Measurements on undoped Sr2SnO4 (Cmce) find an optical gap of 4.6 eV (roughly, at an unstated temperature, by optical absorption). Calculations on rhenium at the tin position in distrontium stannate (P42/ncm) (1 out of 4) with DD-r2SCANH (remark: doubtful) yield a calculated largest spacing between adjacent energy levels near the Fermi level of 3.832 eV.
With HSE06, we obtain for a neutral antimony-on-arsenic antisite (site 1 of 2) in In3PAsSb (Pmm2) (supercell of 24 atoms) a calculated largest spacing between adjacent energy levels near the Fermi level of 0.426 eV and a calculated occupied-unoccupied gap of 0.426 eV.